compound	space group	functional	result	experiment
HgPbP₂Se₆	P1̄, triclinic	r²SCAN	density 5.66 g/cm³; energy above competing phases 6 meV/atom; cohesive energy 2.82 eV/atom	-
NbO	Pm-3m	r²SCAN	resistivity at 300 K 18.5 μΩ cm	resistivity = 21 μΩ cm (295 K)
NaMnAs	P4/nmm	r2SCAN+rVV10	mean electron mass 1.37 electron masses	-
Zn₁₅Tm₂Li₂	R3̄m, rhombohedral	r²SCAN	density 7.61 g/cm³; energy above competing phases -5 meV/atom; states at Fermi level 0.30 per eV per atom	-
Tl2Sn2Te3	R-3m	optB86b-vdW	energy of formation -0.27 eV per atom	-
Cd₂Zr₃	I4/mmm, tetragonal	isotropic Eliashberg theory in PBEsol	superconducting temperature by isotropic Eliashberg theory 0.6 K	-
Pt3C2O2	P-31m	r2SCAN+rVV10	volume 15.2 Å³ per atom	-
CsAcC₂O₆	C2/c, monoclinic	PBE0	band gap by PBE0 7.67 eV	-